Simulation summary

Task: estimate the HSE06+D3(BJ) result for monoclinic InGa₅Te₃Se₃ (Cm, #8).
Answer: theoretical band gap 1.69 eV

Task: estimate the LDA result for cubic HfPtNi₄ (F4̄3m, #216).
Answer: density of states within about 0.4 eV of the Fermi level 1.176 states/eV per atom

Task: estimate the HSE06+D3(BJ) result for antimony incorporated on the selenium sublattice (Sb_Se) (site 1 of 3) in hexagonal TaW₃S₂Se₆ (P6̄m2, #187) (1/18 substitution).
Answer: density of states within about 0.4 eV of the Fermi level 0.132 states/eV per atom

Task: estimate the HSE06 result for a neutral sulfur vacancy (V_S) (next to 1 Be, 1 Cd and 2 Zn) in monoclinic Be₂Cd₂Zn₃S₇ (Cm, #8) (42-atom supercell, referenced to the pure elements) (remark: doubtful: it includes the strain energy of another functional's geometry).
Answer: formation energy 3.44 eV

Task: estimate the r2SCAN result for a tetragonal Mg₃Si₂(100) slab (P4₃2₁2, #96) (t_film = 10.4 Å).
Answer: mean distance to the nearest neighbour 2.584 Å, distance between the film's outermost nuclei 9.048 Å and shortest distance between two atoms 2.383 Å

Q: What does PBEsol give for a monoclinic Au₃Ag₆In₂(001) slab (C2/m, #12) (t_film = 10.1 Å)?
A: The theoretical band gap is 0.00 eV.

Q: What does r2SCAN+SOC give for ceria (CeO₂) (Fm3̄m, #225)?
A: The volume is 13.4 Å³/atom.
Measurements on CeO2 (Fm-3m) find a volume of 13.20 Å³/atom (diffraction).

Task: estimate the r2SCAN result for a neutral silver vacancy (V_Ag) in tetragonal Hf₂Pd₃Ag (P4mm, #99) (cell size N_atoms = 24).
Answer: density of states within about 0.4 eV of the Fermi level 0.442 states/eV per atom